First-principles data

- ordered VCoSn$_{0.25}$Si$_{0.75}$ (P$\bar{4}$3m): vdW-DF-cx calculated band gap E$_{g}$ 0.52 eV
- ordered In$_{0.75}$Ga$_{0.25}$Sb (P$\bar{4}$3m): LDA (remark: doubtful) minimum optical phonon frequency ω$_{min}$ at the Γ point (imaginary modes negative) 41.17 cm⁻¹
- PbMg2SSe2 (P-3m1): HSEsol calculated band gap E$_{g}$ 1.56 eV
- V2OsP2 (Pnnm): PBE largest single-site spin moment (m$_{max}$) 0.000 μ_B
- hexagonal GeSb4Te7 (P-3m1), +2.4% biaxial strain in the (0001) plane, other dimensions held: r2SCAN+rVV10 elastic strain energy 10.84 meV/atom, average in-plane stress (tensile positive) 2.184 GPa
- ordered Hf$_{0.5}$Ti$_{0.5}$Si$_{0.5}$Ge$_{0.5}$O$_{4}$ (I$\bar{4}$m2): PBE reciprocal of the direction-averaged inverse hole effective mass 2.483 m_0
- Ga$_{2}$CaAs$_{2}$ (R$\bar{3}$m), -1% uniaxial strain parallel to [11$\bar{2}$0]: PBE elastic strain energy 0.766 meV/atom, uniaxial stress (+ tensile, − compressive) -0.952 GPa
- Ga$_{2}$InAs$_{2}$Sb (Imm2), (001) plane strained biaxially by -2%: PBEsol minimum optical phonon frequency ω$_{min}$ at the Γ point (imaginary modes negative) 39.33 cm⁻¹
- WBaGe (P4/nmm): PBE calculated band gap E$_{g}$ 0.00 eV
- CoCu2Al3 (P4/mmm): PBEsol calculated density 5.985 g/cm3, mean NN distance 2.503 Å, unit-cell parameter a 2.886 Å, unit cell dimension c 8.890 Å, average of the 14 shortest interatomic distances from the Co site 2.640 Å
- Y2TlAs3 (P-6m2): PBEsol electronic density of states near the Fermi level (within about 0.2 eV) 0.320 states/eV per atom
- HfS$_{2}$ (P$\bar{3}$m1), cell parameters taken from HfSe$_{2}$: optB88-vdW B$_{0}$ 15 GPa [experiment: unstrained HfS2 (P-3m1): bulk modulus 31.9 GPa]
- Nb$_{2}$Si$_{3}$C$_{5}$ (R3m), +2% strain along the [0001] axis, no transverse cell relaxation: PBEsol calculated band gap E$_{g}$ 0.00 eV
- normal spinel TiMg$_{2}$O$_{4}$: PBEsol ΔH$_{f}$ -2.95 eV per atom [experiment: formation enthalpy -2165 kJ/mol (298 K)]
- AgBSi (P6$_{3}$/mmc): PBE electronic density of states near the Fermi level (within about 0.2 eV) 0.144 states/eV per atom
- ordered Sc$_{0.4}$In$_{0.4}$Al$_{0.2}$N (C2/m), +1.5% strain along the [010] axis, no transverse cell relaxation: r²SCAN mean NN distance 2.185 Å, minimum distance from In to its nearest neighbors 2.226 Å, maximum first-shell In–neighbour separation r$_{max}$ 2.409 Å
- IrSi (Pm$\bar{3}$m): PBEsol calculated density 13.82 g/cm3, mean NN distance 2.581 Å, unit-cell parameter a 2.980 Å, average of the 8 shortest interatomic distances from the Ir site 2.581 Å [experiment: IrSi (Pnma): density 13.1 g/cm³]
- PtNi3Al4 (R3), +1% uniaxial strain along [0001], other dimensions held: PBEsol electronic density of states near the Fermi level (within about 0.2 eV) 0.262 states/eV per atom, elastic strain energy 1.036 meV/atom, uniaxial stress (+ tensile, − compressive) 2.696 GPa
- ordered AlTe$_{0.5}$Se$_{0.5}$ (R3m): r²SCAN m$_{e}$* 0.37 m_0
- 1T-PtSe$_{2}$ (P$\bar{3}$m1): PBE+D3(BJ) unit-cell parameter a 3.773 Å, unit cell dimension c 4.810 Å, calculated density 9.886 g/cm3, mean NN distance 2.526 Å [experiment: a = 3.72, c = 5.06 Å (CdI2 type (C6)), density 9.53 g/cm³]
- Mo$_{4}$Ti$_{8}$CN$_{3}$ (P$\bar{3}$m1): r2SCAN+SOC electronic density of states near the Fermi level (within about 0.4 eV) 0.833 states/eV per atom
- ordered Ba$_{0.5}$Sr$_{0.5}$TiO$_{3}$ (P4/mmm), +1.2% uniaxial strain parallel to [100]: rigid-ion Morse (force field) elastic strain energy 1.316 meV/atom, uniaxial stress (+ tensile, − compressive) 2.820 GPa
- ordered Ge$_{0.5}$Si$_{2.5}$N$_{4}$ (I$\bar{4}$), (110)-plane biaxial strain: +2%, cell clamped out of plane: LDA m$_{e}$* 0.74 m_0
- Ni$_{3}$Co$_{3}$Fe$_{2}$ (P4mm): SCAN (remark: doubtful: it includes the strain energy of another functional's geometry) ΔH$_{f}$ -0.10 eV per atom
- Bi$_{2}$Se$_{3}$ (Pnma), (100) plane strained biaxially by +2%: PBE+D3(BJ) volume per atom 28.1 A^3/atom [experiment: unstrained Bi2Se3 (Pnma): volume 28.11 Å³/atom (diffraction)]
- ordered Cd$_{0.25}$Zn$_{0.75}$Te (Amm2), +1.6% uniaxial strain parallel to [001]: bond-order (force field) volume per atom 29.1 A^3/atom
- NbMo3C2N2 (Pm), -1.6% biaxial strain in the (010) plane: LAK calculated band gap E$_{g}$ 0.00 eV
- VTiHfN$_{3}$ (I4mm), (001) plane strained biaxially by +2.4%: r2SCAN+rVV10 electronic density of states near the Fermi level (within about 0.2 eV) 0.571 states/eV per atom
- SiGe$_{2}$N$_{4}$ (I$\bar{4}$2d), (001) plane strained biaxially by -1%: WC elastic strain energy 1.646 meV/atom, average in-plane stress (tensile positive) -2.434 GPa
- Ba2BiTaO6 (C2/m): SevenNet-0+D3(BJ) (machine-learned potential) ΔE (vs. Fm$\bar{3}$m phase) -15.42 meV/atom
- rutile SnO$_{2}$, (001) plane strained biaxially by +1%: PBE (remark: without LO-TO splitting) highest-frequency Γ mode without LO–TO splitting 690 cm⁻¹ [experiment: unstrained SnO2 (rutile, P42/mnm): highest zone-centre phonon 779.5 cm⁻¹ (powder, 80 K, Raman spectroscopy)]
- Ni$_{2}$BaPAs (P4mm), antiferromagnetic order between adjacent (100) planes: rVV10 largest single-site spin moment (m$_{max}$) 0.000 μ_B